When ZnInAlO4 in Imma is calculated with PBE, the volume per atom is 11.5 Å3/atom.
We ran PET-OMat-S (machine-learned potential) on Ag$_2$CuNiAu$_4$Sn$_4$ in C2/m and found that its volume per atom is 19.8 Å3/atom.
We ran r²SCAN+D3(BJ) on H$_5$As$_2$PO$_{10}$ in P$\bar{1}$ and found that its volume per atom is 9.4 Å3/atom.
We ran PBE on ordered W$_{0.5}$Mo$_{0.5}$ in P4/mmm and found that its volume per atom is 16.0 Å3/atom.
When rock-salt YBi in Fm-3m is calculated with PET-OMat-S (machine-learned potential), the volume per atom is 31.9 Å3/atom.
Measurements on Ca3P2O8 (R-3m) find a volume of 11.42 Å³/atom (diffraction). We ran MACE-MPA-0+D3(BJ) (machine-learned potential) on Ca$_3$P$_2$O$_8$ in R$\bar{3}$m and found that its volume per atom is 11.5 Å3/atom.
Measurements on ZrTe (Pnma) find a volume of 24.20 Å³/atom (293 K, diffraction). We ran PET-MAD-S 1.6 (machine-learned potential) on MnP-type ZrTe in Pnma and found that its volume per atom is 24.9 Å3/atom.
We ran PBE on γ-lithium iron dioxide in I4$_1$/amd (remark: not the ground state) and found that its volume per atom is 8.5 Å3/atom.
We ran PBE+D3(BJ) on BiSb$_3$Se$_2$Te$_4$ in Cm and found that its volume per atom is 30.2 Å3/atom.
When Sr$_2$CuO$_2$I$_2$ in I4/mmm is calculated with PBE+D3(BJ), the volume per atom is 22.7 Å3/atom.
When the scandium palladium platinum antimonide Sc$_4$PdPt$_3$Sb$_4$ in P$\bar{4}$3m is calculated with r2SCAN, the volume per atom is 21.3 Å3/atom.
Experiment gives LiNbO3 (R3c) a volume of 10.62 Å³/atom (293 K, diffraction). We ran PBE on ferroelectric LiNbO3 in R3c and found that its volume per atom is 10.9 Å3/atom.
As measured, GaN (P63mc) has a volume of 11.52 Å³/atom (diffraction). We ran AM05 on zinc-blende GaN in F-43m and found that its volume per atom is 11.4 Å3/atom.
When dititanium carbide in I4$_1$/amd is calculated with MACE-MPA-0 (machine-learned potential), the volume per atom is 13.3 Å3/atom.
When the Sr-Hg-Bi compound Sr$_2$HgBi$_2$ in Ibam is calculated with PBE+D3, the volume per atom is 36.2 Å3/atom.
We ran PBEsol on ZrSiC$_2$ in P3m1 and found that its volume per atom is 13.1 Å3/atom.